DFT results

ordered NbAs₀.₅P₀.₅ (space group Imm2, orthorhombic) | r2SCAN+D3(BJ)-ATM | average volume per atom 16.6 Å3/atom
(101̄0) B4 MgO surface, 8.6 Å thick layer | MACE-MPA-0 (machine-learned potential) | specific surface energy 1.30 J/m² [expt.: MgO (Fm-3m): mean surface energy 1 J/m² (298 K, in vacuum or inert gas)]
rhombohedral Bi₂Te₃ (space group R3̄m, rhombohedral), sheet, layer count 2 | r2SCAN+rVV10 | electron effective mass 0.10 mₑ
(001) alpha-Sn surface, H-terminated 11.6 Å slab | DFT-PBE | ionization energy 4.83 eV
(110) NbW₆ surface (space group C2/m, monoclinic), 8.8 Å thick layer | DFT-PBE | average nearest-neighbor distance 2.645 Å | z_max − z_min of the slab's atomic positions 7.823 Å | minimum distance between any two atoms 2.550 Å
ordered Rb₀.₅K₀.₅LaTe₂ (space group C2/m, monoclinic) | PET-OMat-S (machine-learned potential) | E_f -1.50 eV atom⁻¹
SrTiO₃ (space group P6₃/mmc, hexagonal), neutral O-site vacancy (6-fold site), calculated in a cell of 30 atoms | DFT-PBEsol | computed widest DOS gap near the Fermi level E_F 2.238 eV | computed highest occupied to lowest unoccupied eigenvalue gap 0.000 eV [expt.: undoped SrTiO3 (perovskite, Pm-3m): band gap 3.25 eV (ellipsometry)]
ordered Sn₀.₂₅Si₀.₇₅O₂ (space group C2/m, monoclinic), neutral Si-site vacancy (site 2 of 2), calculated in a cell of 48 atoms | vdW-DF-cx (remark: doubtful: the moment doesn't fit the electron count, so bands are partly filled on this k-mesh) | M_tot per cell 3.889 μ_B | largest local spin magnetic moment μ_spin 0.580 μ_B
ordered Hf₀.₅Zr₀.₅O₂ (space group Pc, monoclinic) | PET-MAD-S 1.6 (machine-learned potential) | average volume per atom 11.7 Å3/atom
FeCoPtNi (space group Pmm2), (110) surface, 8.4 Å film | DFT-PBEsol | specific surface energy 2.11 J/m²
ordered Sr₃Si₀.₅Ge₀.₅O (space group Imm2, orthorhombic), substitutional N impurity at the O site, x_N = 12.5% | DFT-PBEsol | a 7.077 Å | unit-cell parameter b 10.02 Å | lattice constant c 7.106 Å | mean distance between the dopant and its 6 nearest neighbours 2.503 Å | relative change in volume per atom 0.476 %
(110) TaP surface (space group I4₁md, tetragonal), 5.9 Å thick layer | DFT-PBE (remark: doubtful: it includes the strain energy of another functional's geometry) | specific surface energy 2.27 J/m²
MgFeF4 (space group Cmmm), (010) surface, 10.2 Å film | DFT-PBEsol | vacuum work function 4.39 eV
BaCu₃Ga₄ (space group P4/mmm, tetragonal), substitutional Co impurity at the Cu site (8-fold site), x_Co = 8.33% | DFT-PBE | a 4.307 Å | lattice constant c 8.294 Å | mean distance between the dopant and its 8 nearest neighbours 2.486 Å | relative change in volume per atom -1.063 %
HfPN₃ (space group Amm2, orthorhombic), substitutional As impurity at the P site, 1 in every 6 substituted | DFT (r2SCAN) | computed widest DOS gap near the Fermi level E_F 1.131 eV | computed highest occupied to lowest unoccupied eigenvalue gap 1.131 eV
fcc Co | DFT (r2SCAN) | density of states within about 0.2 eV of the Fermi energy 0.657 states/eV per atom | average v_F 5.418 10⁵ m/s | spin polarisation near the Fermi level -62.37 % | largest local spin magnetic moment μ_spin 1.942 μ_B [expt.: Co (cubic close-packed (fcc), nanocrystalline, Fm-3m): ordered moment 1.8 μB (film, 21.6 nm, for Co, 300 K, SQUID magnetometry)]
CdPbSTe (space group R3m), (11-20) surface, 4.2 Å film | DFT (r2SCAN) | specific surface energy 0.15 J/m²
LaNi4Pt (space group Cmmm) | optB88-vdW | density of states within about 0.4 eV of the Fermi energy 1.077 states/eV per atom | spin polarisation near the Fermi level -20.46 % | largest local spin magnetic moment μ_spin 0.283 μ_B | E_mix (ref. LaNi₅ and LaPt₅, both P6/mmm) -80.34 meV atom⁻¹
ordered Cu₂MnSi₀.₅Ge₀.₅S₄ (space group Pm, monoclinic) | DFT (r2SCAN) | mean nearest-neighbour (NN) distance of germanium for a coordination number of 4 2.241 Å | mean nearest-neighbour (NN) distance of silicon for a coordination number of 4 2.146 Å
(010) ordered Ga₀.₂₅Al₀.₇₅N surface (space group Cm, monoclinic), 7.9 Å thick layer | DFT-PBE | ionization energy 5.67 eV
GaTe (space group R3m, rhombohedral), sheet, layer count 2 | HSE06@PBE | computed band gap E_g 1.36 eV [expt.: GaTe (C2/m): band gap 1.67 eV (nanostructure, 4 layers, room-temperature photoluminescence peak)]
Sn3Ge4Si5 (space group P3m1), Ga substituting for Sn (next to 3 Si and 1 Sn), 11.1% Ga | DFT-PBEsol | a 4.044 Å | lattice constant c 20.27 Å | mean distance between the dopant and its 4 nearest neighbours 2.451 Å | relative change in volume per atom -1.373 %
(010) ordered Zr₀.₅Ti₀.₅S₂ surface (space group P2₁/m, monoclinic), 7.3 Å thick layer | DFT-PBE | CBM depth below vacuum 5.11 eV
Co₂NiSi₆ (space group Immm, orthorhombic), neutral Co on the Ni site, 36-site supercell, all Δμ = 0 relative to the elemental phases | PET-OMat-S (machine-learned potential) | E_form -0.08 eV
(110) B2 ScAg surface, 7.2 Å thick layer | PET-OMat-S (machine-learned potential) | specific surface energy 1.03 J/m²
Hf₂TiSe₆ (space group C2/m, monoclinic) | DFT (LDA) (remark: doubtful) | density of states within about 0.2 eV of the Fermi energy 0.189 states/eV per atom
rhombohedral Sb (space group R-3m) | DFT-PBEsol | density of states within about 0.4 eV of the Fermi energy 0.256 states/eV per atom
MoAs (space group P6₃/mmc, hexagonal), neutral N interstitial, in the molybdenum-rich limit, using a cell of 32 atoms | DFT-PBE (remark: doubtful: it includes the strain energy of another functional's geometry) | E_form 2.13 eV
InBP₂ (space group P4̄m2, tetragonal), substitutional Zn impurity at the B site, 1 in every 8 substituted | DFT-PBE | a 3.641 Å | lattice constant c 5.617 Å | mean distance between the dopant and its 4 nearest neighbours 2.417 Å | relative change in volume per atom 3.024 %
La₂YAlO₆ (space group R3̄, rhombohedral) | DFT-PBE | bulk modulus 142 GPa
(010) TiO₂ surface (space group Pnma, orthorhombic), 3.8 Å thick layer | DFT-PBE | ionization energy 7.81 eV [expt.: TiO2 (phase not stated): ionisation energy 7.3 eV]
(001) NiO surface (space group Fm3̄m, cubic), 12.3 Å thick layer | PBEsol+U (remark: doubtful: it includes the strain energy of another functional's geometry) | specific surface energy 0.11 J/m²